Computed values

crystal, symmetry, case, experimental value, theory, remark, result
trirutile MgSb2O6, -, "v_Mg^0 center, 36 atoms per supercell", "undoped MgSb2O6 (P42/mnm): optical gap 4.3 eV (powder, optical)", LDA, "doubtful: the moment doesn't fit the electron count, so bands are partly filled on this k-mesh", calculated largest spacing between adjacent energy levels near the Fermi level 1.225 eV; calculated HOMO-LUMO energy gap ΔE_HL 0.000 eV
Ta2O5, Pbam, -, Ta2O5 (phase not stated): band gap 4.0 eV (approximate), PBEsol+U, -, calculated largest spacing between adjacent energy levels near the Fermi level 2.832 eV; calculated HOMO-LUMO energy gap ΔE_HL 2.832 eV
InAl2Sb3, P1, "neutral In vacancy (site 2 of 2), 24-atom cell, from the pure elements", -, PET-OMAD-S (machine-learned potential), -, defect formation energy 2.32 eV
TiTa2N3(001) surface, I4/mmm, 13.0 Å thick film, -, r2SCAN, doubtful: it includes the strain energy of another functional's geometry, surface energy per unit area 1.01 J/m2
ordered Ga1.5Al0.5O3, R3, "v_Ga^0 center (site 3 of 3), 40 atoms per supercell", -, PBEsol, -, net μ_spin per cell 3 μB; largest atomic spin magnetic moment 0.373 μB
K4ZnP2, R-3m, "Ag_Zn center, +3% biaxial strain in the (0001) plane (indexed on the ordered cell), 1 in 4", -, PBEsol, -, calculated largest spacing between adjacent energy levels near the Fermi level 0.721 eV; calculated HOMO-LUMO energy gap ΔE_HL 0.000 eV
LiNO2, Imm2, -, -, HSE06@PBE, -, calculated E_g 4.08 eV
RuNiAl2, P4/mmm, -, -, PBE, -, "near-Fermi-level density of states (DOS, window half-width ≈ 0.2 eV) 0.348 states/eV per atom; average Fermi velocity 5.311 10⁵ m/s"
Ga2TeSe, R3m, "sheet, 2 layers", -, r2SCAN+D3(BJ), -, average nearest-neighbor distance 2.497 Å; thickness between the outermost atoms 13.07 Å; average layer-to-layer distance 8.233 Å
MnFe2Ni9, P4/mmm, "Co substituting for Ni (site 1 of 4), 11.1% Co", -, PBE, -, "near-Fermi-level density of states (DOS, window half-width ≈ 0.4 eV) 0.822 states/eV per atom; spin polarisation in the vicinity of the Fermi level -29.82 %; net μ_spin per cell 15.14 μB; largest atomic spin magnetic moment 3.111 μB"
MgZnSiO4, I212121, "v_Zn^0 center, 28 atoms per supercell", -, PBEsol, -, net μ_spin per cell 2 μB; largest atomic spin magnetic moment 0.244 μB
ReMoS2Te2, P3m1, "Bi_Te center (next to 3 Re), sublattice concentration 1/8", -, LDA, -, "near-Fermi-level density of states (DOS, window half-width ≈ 0.4 eV) 0.322 states/eV per atom"